First-principles data

Compound, Space group, Case, experiment, Method, Result
WTiC2, "Pmm2, no. 25", -, -, DFT-r2SCAN, VRH Poisson's ratio 0.295; longitudinal sound speed in the polycrystalline material 6.802 km/s; transverse sound velocity vt of the polycrystalline aggregate 3.666 km/s; ΘD (elastic) 554.5 K
L12 ScAl3, Pm-3m, -, Poisson's ratio 0.201, DFT-PBEsol, VRH Poisson's ratio 0.178; longitudinal sound speed in the polycrystalline material 7.891 km/s; transverse sound velocity vt of the polycrystalline aggregate 4.939 km/s; ΘD (elastic) 631.1 K
Ru2CuAl, Pmm2, -, -, DFT-r2SCAN, VRH Poisson's ratio 0.349; longitudinal sound speed in the polycrystalline material 5.957 km/s; transverse sound velocity vt of the polycrystalline aggregate 2.868 km/s; ΘD (elastic) 405.6 K
CdO, "Fm-3m, no. 225", -, "Debye temperature 255 K (NaCl structure, diffraction, neutral-atom scattering factors, X-ray Debye-Waller factors)", DFT-PBEsol, VRH Poisson's ratio 0.349; longitudinal sound speed in the polycrystalline material 5.090 km/s; transverse sound velocity vt of the polycrystalline aggregate 2.450 km/s; ΘD (elastic) 348.5 K
Ga4NAs3, "P-43m, no. 215", -, -, DFT-PBEsol, VRH Poisson's ratio 0.281; empirical Vickers hardness estimate 6.502 GPa; longitudinal sound speed in the polycrystalline material 5.051 km/s; transverse sound velocity vt of the polycrystalline aggregate 2.786 km/s; ΘD (elastic) 344.2 K
NaCl-type RbBr, -, -, "Poisson's ratio 0.296 (298 K, adiabatic, Hill average of single-crystal elastic constants, ultrasonic), longitudinal speed of sound 2.587 km/s (NaCl structure, polycrystal, derived from elastic constants and density, VRH average), transverse speed of sound 1.37 km/s (B1, polycrystal), Debye temperature 135 K (NaCl structure, 298 K, from Debye-Waller factors, X-ray/neutron diffraction or Mossbauer)", DFT-PBEsol, VRH Poisson's ratio 0.287; longitudinal sound speed in the polycrystalline material 2.606 km/s; transverse sound velocity vt of the polycrystalline aggregate 1.425 km/s; ΘD (elastic) 138.1 K
AlSb, "F-43m, no. 216", +0.75% uniaxial strain along [111], "unstrained AlSb (F-43m): longitudinal speed of sound 4.85 km/s (298 K), transverse speed of sound 2.84 km/s, Debye temperature 292 K (referred to 0 K); unstrained AlSb (zincblende, F-43m): Poisson's ratio 0.33", DFT-PBEsol, VRH Poisson's ratio 0.267; longitudinal sound speed in the polycrystalline material 4.659 km/s; transverse sound velocity vt of the polycrystalline aggregate 2.629 km/s; ΘD (elastic) 282.5 K
rock-salt SrO, Fm-3m, at 12 GPa, "SrO (cubic, Fm-3m) at ambient pressure: Poisson's ratio 0.21 (polycrystal, 293 K); SrO (rock salt, Fm-3m) at ambient pressure: longitudinal speed of sound 5.77 km/s (polycrystal), transverse speed of sound 3.435 km/s (single crystal, 298 K, Hill average from single-crystal constants, ultrasonic pulse), Debye temperature 438.1 K (298 K, from elastic constants, Hill average of single-crystal elastic constants, ultrasonic pulse)", DFT-PBEsol, VRH Poisson's ratio 0.288; longitudinal sound speed in the polycrystalline material 6.556 km/s; transverse sound velocity vt of the polycrystalline aggregate 3.576 km/s; ΘD (elastic) 478.5 K